| Formula | Space group | Case | Theory | Remark | Result | measured |
|---|---|---|---|---|---|---|
| GaAl2PAs2 | P3m1, no. 156 | uniaxial strain ε = -0.5% along [0001] | GGA-PBEsol | - | strain energy per atom 0.246 meV per atom; axial stress under uniaxial loading (tensile positive) -0.667 GPa | - |
| SnSiO4 | P2_1, no. 4 | - | GGA-PBE | doubtful | orientationally averaged effective hole mass (harmonic average) 5.334 m_0 | - |
| orthorhombic TiNiSi | Pnma, no. 62 | under biaxial strain of +2% in the (001) plane | r²SCAN | - | mean density of states in a window of roughly ±0.4 eV centred on EF 0.511 states/eV per atom | - |
| rock-salt magnesium monoxide | - | under biaxial strain of -0.8% in the (001) plane | GGA-PBE | without LO-TO splitting | highest optical phonon frequency at Γ 397 cm⁻¹ | unstrained MgO (rocksalt, Fm-3m): highest zone-centre phonon 396 cm⁻¹ (single crystal, 300 K, infrared spectroscopic ellipsometry) |
| Ba2SnTiO6 | Amm2 | -0.5% biaxial strain in the (001) plane | GW (G₀W₀@PBE) | - | calculated band gap 3.87 eV | - |
| SrCaRh3O8 | R3m, no. 160 | - | MACE-MPA-0 (machine-learned potential) | - | stiffness matrix element C44 30.70 GPa; ν_VRH 0.360; polycrystalline longitudinal sound velocity 5.359 km/s; aggregate shear-wave velocity VS 2.508 km/s; Debye temperature derived from elastic moduli 351.3 K | - |
| GaAlN2 | P3m1, no. 156 | under biaxial strain of +0.75% in the (0001) plane | HSE06@PBE | - | calculated band gap 3.91 eV | - |
| TbCoAgB2 | I-4m2, no. 119 | - | r²SCAN | - | mean density of states in a window of roughly ±0.2 eV centred on EF 0.631 states/eV per atom; spin polarization P close to the Fermi level -32.42 %; max. atomic spin moment ms 5.965 μ_B | - |
| rock-salt HfC | Fm-3m | - | GGA-PBE | - | N(EF) 0.140 states/eV per atom | - |
| SnSi3O8 | P2/m, no. 10 | - | revPBE | - | electron band mass 0.38 m_0 | - |
| Pb2TiSnO6 | Pmm2, no. 25 | - | LDA | - | lowest ω_opt(Γ) (< 0 if imaginary) -26.44 cm⁻¹ | - |
| NaBiSe2 | R-3m, no. 166 | - | PBE+D3(BJ) | - | atomic volume 26.1 Å³/atom | - |
| TaNb5Mo6Al4 | C2, no. 5 | under biaxial strain of +2.4% in the (001) plane | GGA-PBE | - | strain energy per atom 21.23 meV per atom; half-trace of the in-plane stress tensor (compression negative) 8.564 GPa | - |
| Zn4SSeTe2 | P3m1, no. 156 | - | PET-OMat-S (machine-learned potential) | - | atomic volume 25.7 Å³/atom | - |
| NaAgHgTe2 | P-4m2, no. 115 | - | PET-OMAD-S (machine-learned potential) | - | atomic volume 29.7 Å³/atom | - |
| A15 V3Si | Pm-3n | - | PET-OMat-S (machine-learned potential) | - | E_f -0.47 eV atom⁻¹ | formation enthalpy -186 kJ/mol |